Calculated properties

Crystal	Symmetry	System	experimental value	Theory	Remark	Average volume per atom [Å³ per atom]
Ba2Cu2Cd2S5	C2/m	-	-	DFT-r2SCAN	-	23.2
InB2As3	P63mc	-	-	DFT-PBEsol	-	17.6
PdAl8	I4/mmm	-	-	DFT-r2SCAN	-	15.5
AgBiF4	No. 31	-	-	PET-MAD-S 1.6 (machine-learned potential)	-	14.2
Zn2AgS4	No. 227	-	-	SevenNet-0 (machine-learned potential)	-	19.9
Bi2OSe2	P4/nmm	at 2 GPa	-	rev-vdW-DF2	-	23.5
GaB3N4	No. 44	at 8 GPa	-	PET-OMAD-S+D3(BJ) (machine-learned potential)	-	8.9
W4Se5Te3	Cm	+1.2% uniaxial strain along [010]	-	rev-vdW-DF2	-	22.7
GdY2Ag3In3	No. 38	(001) plane strained biaxially by -0.5%	-	PET-OMat-S (machine-learned potential)	-	23.7
Ta2Nb2CN3	No. 8	-	-	DFT-PBEsol	-	10.5
IrTe6Br3	No. 167	-	-	r2SCAN+rVV10	-	31.1
V2CSb	No. 194	(0001) plane strained biaxially by +3%	-	PET-MAD-S 1.6 (machine-learned potential)	-	14.0
PtTaF6	No. 12	-	-	rev-vdW-DF2	-	15.2
PbH3Br	No. 36	at 7.5 GPa	-	PET-OMat-S+D3(BJ) (machine-learned potential)	-	14.3
layered perovskite distrontium ruthenate	No. 139	at 15 GPa	Sr2RuO4 (I4/mmm) at ambient pressure: volume = 13.60 Å³/atom (diffraction)	CHGNet 0.3.0 (machine-learned potential)	-	12.8
Mo2Ga3Si	Fdd2	-	-	SevenNet-0 (machine-learned potential)	doubtful: it relaxed to a cell whose proportions differ from the given one's by over 8%	16.1